Calculated properties

wurtzite zinc oxide, -2.4% (10$\bar{1}$0) biaxial strain
functional: HSE06
CBM effective mass: 0.25 m0
observed: unstrained ZnO (P63mc): electron mass 0.3 m_e